Computed values

With r²SCAN+rVV10, we obtain for the (11-20) surface of Sc3Ni2Ir (P-3m1) a γ_surf of 1.78 J/m2.

With DFT (PBEsol), we obtain for the (311) face of Ti4C3 (C2/m, No. 12) a γ_surf of 2.52 J/m2.

With r²SCAN+rVV10, we obtain for BiAgOTe (P4/nmm, No. 129) a compression modulus of 77 GPa.

Calculations on GaCu3S4 (I-42m, No. 121) with hybrid DFT (HSE06) yield a volume of 18.4 Å^3/atom.

Calculations on half-Heusler SnNiZr with r²SCANh yield a volume of 18.9 Å^3/atom. As measured, SnNiZr (F-43m) has a volume of 18.91 Å³/atom (diffraction).

Calculations on Co2Ir (Cmcm) (no spin) with r²SCAN+rVV10 yield a volumetric mass density of 15.04 g cm⁻³, a cohesive energy Ec of 5.56 eV per atom and a D(EF) of 2.02 per eV per atom.

Calculations on the (124) face of Al3ScN4 (Amm2, No. 38) with DFT (r2SCAN) yield a γ_surf of 1.90 J/m2.

Calculations on GdV3O9 (P21/m) with hybrid DFT (HSE06) yield a calculated E_gap of 2.00 eV.

With DFT (r2SCAN), we obtain for the neutral point defect V_Ga in Ga2PtDy (Cmcm, No. 63) (remark: 4f moments left out) a vacancy-induced change in total magnetic moment of 0.00 μ_B.

Calculations on Ga2AgAsSe2 (I-4m2, No. 119) with r²SCAN+rVV10 yield an E_form of the lowest-energy stoichiometric antisite pair of 0.97 eV.

Calculations on NbCrCaSrO6 (Pc, No. 7) with r²SCAN+U yield a ΔEf of -3.12 eV per atom.

With hybrid DFT (HSE06), we obtain for GaBiO3 (Pcca, No. 54) a calculated E_gap of 3.15 eV.